Simulation summary

alpha-MnS (space group Fm-3m) by hybrid DFT (HSE06) → volume 17.6 Å³/atom [measured: volume = 17.82 Å³/atom (diffraction)]
Yb2Ni12P7 (space group P-6, #174) by B3LYP → volume 12.7 Å³/atom [measured: volume = 12.36 Å³/atom (diffraction)]
Ag2Mo2O7 (space group P-1) by B3LYP (remark: it relaxed far from the starting structure) → electronic permittivity 4.07
orthorhombic CuGeO3 (space group Pmma, #51) by B3LYP → volume 14.2 Å³/atom [measured: volume = 11.98 Å³/atom (diffraction)]
zinc-blende InAs (space group F-43m) by PET-MAD, Reuss's bound at 300 K, on a structure that the potential relaxed and DFT didn't → bulk modulus 54 GPa [measured: bulk modulus = 58 GPa (300 K)]
Re3B (space group Cmcm) by optB86b-vdW (remark: from a calculation that gave no moduli) → elastic constant C11 599 GPa, elastic constant C12 273 GPa, elastic constant C13 268 GPa, elastic constant C33 564 GPa, elastic constant C44 -51.5 GPa, elastic constant C66 236 GPa
rock-salt SrSe (space group Fm-3m) by DFT (r2SCAN) → lattice constant a 6.275 Å [measured: a = 6.232 Å]
lacunar spinel AlV4S8 (space group F-43m, #216) by DFT-PBE → volume 17.6 Å³/atom
BaCuTeF (space group P4/nmm, #129) by RPBE → lattice constant a 4.501 Å, lattice constant c 9.720 Å [measured: a = 4.43, c = 9.371 Å (cell quoted from ICSD entry 245624)]
AgSbO3 (space group Fd-3m, #227) by vdW-DF3-opt2 → volume 13.8 Å³/atom [measured: volume = 13.44 Å³/atom (298 K, diffraction)]
B20 FeSi by vdW-DF-cx → magnetic moment 0.00 μB/atom [measured: FeSi (phase not stated): saturation moment per atom = 0.1 μB (5 K, disordered alloy, per Fe atom, magnetisation measurements)]
Nd2Te3 (space group Pnma, #62) by LAK → volume 34.9 Å³/atom [measured: volume = 31.72 Å³/atom (153 K, diffraction)]